DFT results

ZrOSe (Pnma) was studied in the learned potential PET-MAD, at its own relaxed structure and not DFT's, where its MLIP-relaxed volume equals 16.74 Å^3/atom, its MLIP formation energy (MLIP-relaxed structures) equals -2.556 eV atom⁻¹ and its formation energy with respect to competing phases, with relaxations and energies from the same ML interatomic potential equals 110 meV per atom. NaMgSbO4 (Pmma) was studied in the learned potential PET-MAD, at its own relaxed structure and not DFT's, where its MLIP-relaxed volume equals 13.14 Å^3/atom, its MLIP formation energy (MLIP-relaxed structures) equals -2.083 eV atom⁻¹ and its formation energy with respect to competing phases, with relaxations and energies from the same ML interatomic potential equals 44 meV per atom. TiCu6Sb (P4/mmm) was studied in the learned potential PET-MAD, at its own relaxed structure and not DFT's, where its MLIP-relaxed volume equals 13.42 Å^3/atom, its MLIP formation energy (MLIP-relaxed structures) equals -0.021 eV atom⁻¹ and its formation energy with respect to competing phases, with relaxations and energies from the same ML interatomic potential equals 121 meV per atom. Within the learned potential PET-MAD, at its own relaxed structure and not DFT's, RhSe (R-3m) is found to have a MLIP-relaxed volume of 19.35 Å^3/atom, a MLIP formation energy (MLIP-relaxed structures) of -0.247 eV atom⁻¹ and a formation energy with respect to competing phases, with relaxations and energies from the same ML interatomic potential of 187 meV per atom. Measurements on RhSe (P63/mmc) find a volume of 15.95 Å³/atom (diffraction). Within the learned potential PET-MAD, at its own relaxed structure and not DFT's, HfBeBi (Cmcm) is found to have a MLIP-relaxed volume of 21.42 Å^3/atom, a MLIP formation energy (MLIP-relaxed structures) of -0.266 eV atom⁻¹ and a formation energy with respect to competing phases, with relaxations and energies from the same ML interatomic potential of -19 meV per atom.